Simulation summary

monoclinic KBH4S4 (Cc, No. 9) by r²SCAN → volume 19.8 Å³/atom
tetragonal Zr2HgGe2Te2 (I4/mmm, No. 139) by r²SCAN → volume 25.4 Å³/atom
RbF (P63/mmc) by r²SCAN → volume 22.3 Å³/atom; vs experimental value: RbF (Fm-3m): volume 22.43 Å³/atom (diffraction)
rhombohedral Bi4TeSe2 (R-3m, No. 166) by r2SCAN+D4 → volume 32.2 Å³/atom
rhombohedral RbC3F (R-3m, No. 166) by r2SCAN+rVV10 → volume 14.9 Å³/atom
orthorhombic YCoIrB2 (F222, No. 22) by GGA-PBE → volume 13.4 Å³/atom
CuPd2F6 (P42/mnm) by r²SCAN → volume 13.2 Å³/atom
OsN2F4 (C2/m) by r²SCAN → volume 16.3 Å³/atom
SiONH (Cc) by HSE → volume 11.2 Å³/atom
hexagonal HfIrSb (P-62m, No. 189) by rev-vdW-DF2 → volume 19.4 Å³/atom
triclinic Ag2CrF6 (P1, No. 1) by r2SCAN+U → volume 14.3 Å³/atom
SrGe(BO3)2 (P21/c) by r²SCAN → volume 10.8 Å³/atom
tetragonal Li3CuBe2Se4 (I-42m, No. 121) by r2SCANh → volume 16.8 Å³/atom
monoclinic ThCmO2(BO3) (Cm, No. 8) by r²SCAN → volume 13.2 Å³/atom
hexagonal WC (P-6m2), no spin by r²SCAN → volume 10.4 Å³/atom; vs experimental value: WC (P-6m2): volume 10.32 Å³/atom (diffraction)
tetragonal ScFe2 (I4/mmm, No. 139) by r²SCAN → volume 15.6 Å³/atom; vs experimental value: ScFe2 (Fd-3m): volume 14.53 Å³/atom (diffraction)
cubic Tm4Ag9In3 (Pm-3m, No. 221) by GGA-PBE → volume 20.8 Å³/atom
KMoO2(AsO4) (P-1) by r2SCAN+rVV10 → volume 14.0 Å³/atom; vs experimental value: KMoO2(AsO4) (Pnma): volume 13.70 Å³/atom (293 K, diffraction)
tetragonal CsTlTe2 (I4/mcm, No. 140) by HSE → volume 41.7 Å³/atom
TmMgAg4 (F-43m) by r²SCAN → volume 19.8 Å³/atom
orthorhombic Na3BO3 (trisodium borate) (Cmcm, No. 63) by GGA-PBE → volume 12.3 Å³/atom; vs experimental value: Na3BO3 (P21/c): volume 12.18 Å³/atom (diffraction)
monoclinic CsPbO(CO3) (Pm, No. 6) by r²SCAN → volume 17.6 Å³/atom
tetragonal BaGe2 (barium digermanide) (P42/mmc, No. 131) by r²SCAN → volume 28.4 Å³/atom; vs experimental value: BaGe2 (I41/amd): volume 27.76 Å³/atom (diffraction)
Mn2FeNbO6 (R3) by r²SCAN → volume 11.1 Å³/atom